Simulation summary

crystal & symmetry & case & method & remark & result & experiment \\
\hline
InN (indium nitride) & - & Pb incorporated on the In sublattice, 25% Pb & DFT-PBE & doubtful & net spin magnetization integrated over the cell 0.086 μ_B; largest local spin magnetic moment μ$_{spin}$ 0.036 μ_B & - \\
layered hexagonal AlN(0001) surface & P6$_3$/mmc & 6.3 Å film & HSE06@PBE & - & calculated minimum direct band gap 4.940 eV & AlN (F-43m): smallest direct gap 5.93 eV (film, spectroscopic ellipsometry) \\
SbAsO4 & - & F substituting for O (site 3 of 3) in a sheet, 1 in 16 & PBEsol+D3 & doubtful & E$_{vac}$ − E$_{CBM}$ 4.99 eV & - \\
WS$_2$ (tungsten sulfide) & P6$_3$/mmc & neutral W-site vacancy, under -1.5% of biaxial strain in the (0001) plane, 24-atom cell & PBE+D3(BJ) & doubtful & net spin magnetization integrated over the cell 0.002 μ_B & - \\
Pd2GeSi & P21/m & (010) surface, 5.2 Å film & DFT-PBEsol & - & γ$_{surf}$ 1.40 J/m² & - \\
Ca$_2$AuAs (calcium gold arsenide) & Immm & neutral As-site vacancy, under -3% of biaxial strain in the (110) plane (on the ordered crystal's own axes), 32-atom cell & DFT-PBE & doubtful & net spin magnetization integrated over the cell 0.258 μ_B; largest local spin magnetic moment μ$_{spin}$ 0.005 μ_B & - \\
LaLu$_5$Sc$_2$O$_{12}$ (lanthanum lutetium scandium oxide) & Cm & - & DFT-HSE06 & - & calculated band gap 5.39 eV & - \\
MgCr$_2$O$_4$ (magnesium chromium oxide) & I4$_1$/amd & neutral Cr-site vacancy, 28-atom cell & DFT-r2SCAN & - & net spin magnetization integrated over the cell 1.999 μ_B; largest local spin magnetic moment μ$_{spin}$ 2.842 μ_B & - \\